Q: What does PBE+U give for CaCu13Gd2Tl2 in R-3m?
A: The V/N is 16.3 Å³/atom.

Q: What does DFT-PBEsol give for an atomically thin sheet of AlGaTe2 (+1.6% biaxial strain in its plane) (remark: doubtful)?
A: The valence band maximum below the vacuum level is 5.49 eV.

Q: What does DFT-r2SCAN give for CaFeO4Si in Pnma?
A: The net magnetic moment μ is 0.00 μ_B/atom.

Q: What does MACE-MPA-0 (machine-learned potential) give for MgZnAl4O8 in F-43m (-1% uniaxial strain along [001])?
A: The V/N is 9.7 Å³/atom.

Task: estimate the DFT-PBE result for Mo in Im-3m.
Answer: near-Fermi-level density of states (DOS, window half-width ≈ 0.2 eV) 0.631 states/eV per atom, average vF 7.718 10⁵ m/s and ΔE vs. FCC -420.0 meV per atom

Q: What does DFT-PBEsol give for As3O14PSi2 in P1 (+2% biaxial strain in the (001) plane)?
A: The lattice parameter a is 4.584 Å, the lattice parameter b is 6.622 Å, the cell parameter along the c axis is 7.291 Å, the ρ_calc is 4.157 g/cm^3, the mean nearest-neighbour distance is 1.665 Å and the minimum first-shell coordination distance d_min of Si is 1.775 Å.

Task: estimate the rigid-ion Morse (force field) result for rock-salt ZnO in Fm-3m (+1.6% biaxial strain in the (001) plane, other dimensions held).
Answer: strain energy 5.999 meV per atom and average in-plane normal stress (+ tensile, − compressive) 6.274 GPa

Task: estimate the DFT-PBE result for AuCdSb in F-43m (+2.4% uniaxial strain along [001]).
Answer: ρ_calc 9.594 g/cm^3, mean nearest-neighbour distance 2.895 Å, minimum first-shell coordination distance d_min of Au 2.895 Å, maximum first-shell bond length around gold 2.895 Å and mean strain normal to the load axis -0.995 %

Task: estimate the DFT-r2SCAN result for AgCoSi2 in Pmn2_1.
Answer: V/N 14.9 Å³/atom

Task: estimate the PET-OMAD-S (machine-learned potential) result for Y3CF5 in P-62m (at 4 GPa).
Answer: V/N 13.5 Å³/atom

Q: What does rigid-ion Morse (force field) give for BST50 (BaSrTi2O6) in Fm-3m (+1.2% biaxial strain in the (001) plane)?
A: The V/N is 12.6 Å³/atom.

Task: estimate the PBE+D3(BJ) result for MoS8TaW2 in P-6m2.
Answer: lattice parameter a 3.190 Å, cell parameter along the c axis 24.09 Å, ρ_calc 7.049 g/cm^3, mean nearest-neighbour distance 2.420 Å, minimum first-shell coordination distance d_min of W 2.414 Å and maximum first-shell bond length around tungsten 2.415 Å

Task: estimate the DFT-PBEsol result for diamond (carbon) (+1% biaxial strain in the (111) plane).
Answer: minimum optical phonon frequency ω_min at the Γ point (imaginary modes negative) 1272 cm^-1, mean electronic dielectric constant ε∞ 5.906, orientationally averaged refractive index in the long-wavelength limit 2.430 and birefringence (ne − no) -0.027
Measurements on unstrained C (diamond, Fd-3m) find an electronic permittivity of 5.7 and a refractive index of 2.419 (visible). Measurements on unstrained C (graphite, P63/mmc) find a size of the birefringence of 0.5 (single crystal).

Q: What does DFT-PBEsol give for Hf5Sr in P2/m (+1.5% uniaxial strain along [010])?
A: The V/N is 24.2 Å³/atom.

Task: estimate the SCAN result for wurtzite aluminum arsenide.
Answer: V/N 22.8 Å³/atom
When AlAs (F-43m) is measured, the volume is 22.67 Å³/atom (diffraction).

Task: estimate the SevenNet-l3i5 (machine-learned potential) result for WTi3O8 in C222 (-3% biaxial strain in the (010) plane).
Answer: strain energy 14.79 meV per atom and average in-plane normal stress (+ tensile, − compressive) -6.184 GPa